MS2 gives wurtzite-derived ZnSiN2 a lattice constant a of 5.223 Å, a lattice constant b of 6.241 Å and a lattice constant c of 5.019 Å. In experiments on ZnSiN2 (Pna21), a = 5.246, b = 6.28, c = 5.022 Å (powder XRD, on the paper's own axes).

DFT (r2SCAN) predicts that orthorhombic Ba5In4Te4S7 (Imm2) has a lattice constant a of 4.419 Å, a lattice constant b of 39.587 Å and a lattice constant c of 7.451 Å. As measured, Ba5In4Te4S7 (Imm2) has a = 4.376, b = 39.11, c = 7.345 Å (293 K, diffraction, on the paper's own axes).

PBE+D3 gives D022 VAl3 a lattice constant a of 3.718 Å and a lattice constant c of 8.195 Å. Experiment gives it a = 3.78, c = 8.321 Å (D022).

DFT-PBEsol predicts that rock-salt UO has a lattice constant a of 4.796 Å. Experiment gives it a = 4.92 Å (NaCl type, 298 K).

DFT-PBEsol predicts that rutile RuO2 has a lattice constant a of 4.465 Å and a lattice constant c of 3.093 Å. Measurements on it find a = 4.51, c = 3.11 Å (tetragonal).

vdW-DF-cx gives tetragonal Rh2TiSn (I4/mmm) a lattice constant a of 4.094 Å and a lattice constant c of 7.315 Å.

PBE+D3 predicts that alpha-Ta5Si3 (I4/mcm) has a lattice constant a of 6.496 Å and a lattice constant c of 11.807 Å. Measurements on it find a = 6.503, c = 11.849 Å (tetragonal, second form).

r2SCAN+rVV10 predicts that RbSb (P212121) has a lattice constant a of 7.188 Å, a lattice constant b of 7.288 Å and a lattice constant c of 12.781 Å. Experimentally, it has a = 7.197, b = 7.315, c = 12.815 Å (diffraction, on the paper's own axes).

rev-vdW-DF2 predicts that rock-salt RbCl (Fm-3m) has a lattice constant a of 6.570 Å. Experiment gives it a = 6.579 Å (diffraction).

PBE0 gives BiCu3O2(SeO3)2Cl (Pmmn) a lattice constant a of 6.361 Å, a lattice constant b of 9.671 Å and a lattice constant c of 7.352 Å. When BiCu3O2(SeO3)2Cl (Pmmn) is measured, a = 6.354, b = 9.63, c = 7.22 Å (diffraction, on the paper's own axes).

AM05 predicts that ZnAl2O4 spinel has a lattice constant a of 8.099 Å. Experiment gives it a = 8.085 Å (gahnite, spinel, 299 K, X-ray diffraction).

DFT (r2SCAN) gives hexagonal PrNi5 (P6/mmm) a lattice constant a of 4.936 Å and a lattice constant c of 3.929 Å. In experiments on PrNi5 (P6/mmm), a = 4.968, c = 3.973 Å (D2d).

r2SCAN+D4 gives CdO (Fm-3m) a lattice constant a of 4.692 Å. Experiment gives it a = 4.69 Å.

BEEF-vdW predicts that MnGeP2 (I-42d) has a lattice constant a of 5.605 Å and a lattice constant c of 10.681 Å.

rVV10 predicts that cubic Ag (Fm-3m) has a lattice constant a of 4.170 Å. Experimentally, Ag (Fm-3m) has a = 4.09 Å (fcc, in calcined multiphase oxide composite powder, XRD Rietveld refinement).

optB86b-vdW predicts that Fe2P-type Pt2Ge (P-62m) has a lattice constant a of 6.796 Å and a lattice constant c of 3.497 Å. When it is measured, a = 6.68, c = 3.53 Å (Fe2P type).

DFT (LDA) gives hexagonal CeCo3B2 (P6/mmm) a lattice constant a of 4.937 Å and a lattice constant c of 2.956 Å. As measured, it has a = 5.057 Å (298 K).

PBE0 gives monoclinic KSb (P2_1/c) a lattice constant a of 7.273 Å, a lattice constant b of 6.972 Å, a lattice constant c of 13.518 Å and a cell angle β of 115.28 degrees. Experiment gives it a = 7.156, b = 6.917, c = 13.355 Å (diffraction, on the paper's own axes).

DFT (r2SCAN) gives pyrite-type MnTe2 a lattice constant a of 6.952 Å. As measured, it has a = 6.954 Å (pyrite).

AM05 gives cubic Laves phase MgCu2 a lattice constant a of 6.952 Å. As measured, it has a = 7.03 Å (C15 (Cu2Mg type)).

DFT (r2SCAN) gives tetragonal BaTiO3 (P4mm) a lattice constant a of 3.983 Å and a lattice constant c of 4.135 Å. Experimentally, BaTiO3 (P4mm) has a = 3.989, c = 4.029 Å (tetragonal perovskite type).

SCAN predicts that C14 LaOs2 has a lattice constant a of 5.301 Å and a lattice constant c of 9.246 Å. Experiment gives it a = 5.419, c = 9.083 Å (MgZn2 type (C14)).

r2SCAN+D3 gives C14 CaMg2 a lattice constant a of 6.184 Å and a lattice constant c of 10.006 Å. As measured, it has a = 6.261, c = 10.157 Å (293 K, diffraction).

r2SCANh gives beta1-Ni3Si a lattice constant a of 3.451 Å. When it is measured, a = 3.5 Å (L1_2).